formula	symmetry	case	theory	remark	computed direct gap Eg,dir [eV]	experiment
AlGaO3	R3c	-	WC	-	4.245	AlGaO3 (alloy, R-3c): band gap 6.45 eV (film, XPS energy-loss onset)
TlYS2	R-3m	-	RPBE	-	2.663	-
AgS2Y	R-3m	-	HSE06@PBE	-	3.527	-
RbTlBr4	P21/c	-	HSE06@PBE	-	2.012	-
O6PbSnSr2	C2/m	-	HSE06@PBE	-	1.812	-
matlockite-type BaFI	-	-	DFT-r2SCAN	-	4.543	-
AlIn2N4Y	Cm	-	PBE0	-	2.494	-
Al2Ru	Fddd	[100] axis strained uniaxially by +2%	DFT-r2SCAN	-	1.301	-
CdMgO3Zn	P-3m1	ε_biax = +1% in the (11-20) plane	DFT-HSE06	-	2.479	-
Sb2SeTe2	-	atomically thin sheet, +1.5% in-plane biaxial strain	HSE06@PBE	doubtful	1.309	-
Al6Se7	P2_1/m	using the In6Se7 cell parameters	DFT-HSE06	-	1.055	-
AlInSb2	R3m	-3% [0001] uniaxial strain, lateral dimensions fixed	GW (G₀W₀@PBE)	-	0.961	-